We ran mTASK on A-type cerium sesquioxide (based on the r²SCAN + U crystal structure) and found that its calculated smallest direct gap is 0.92 eV. In experiments on it, the band gap is 2.4 eV.

We ran an optimally tuned hybrid with spin-orbit coupling on lead sesquioxide (Pb₂O₃) (P2₁/c) (using the r²SCAN-relaxed structure) and found that its calculated smallest direct gap is 2.23 eV.

When PbBiO2Cl (Cmcm) (on the r2SCAN structure) is calculated with DD-RSH-CAM with spin-orbit coupling, the calculated smallest direct gap is 3.51 eV. In the lab, it shows an optical gap of 2.45 eV (at an unstated temperature, by diffuse reflectance, on a powder).

When Ba6SbB3S12 (P21/c) (on the r2SCAN+rVV10 structure) is calculated with mTASK, the calculated smallest direct gap is 3.78 eV.

When K4Ge(P2S6)2 (C2/c) (on the r2SCAN+rVV10 structure) is calculated with LC-ωPBE, the calculated smallest direct gap is 8.28 eV.

When indium(I) iodide (InI) (Cmcm) is calculated with PBE+D3, the calculated smallest direct gap is 1.12 eV.

We ran RPBE on wurtzite CdS (P63mc) and found that its calculated smallest direct gap is 1.20 eV. In experiments on CdS (P63mc), the band gap is 2.41 eV (wurtzite, 300 K).

When alpha-alane is calculated with revTPSS, the calculated smallest direct gap is 3.72 eV. When it is measured, the optical gap is 3.72 eV (powder, UV-vis diffuse reflectance absorption edge).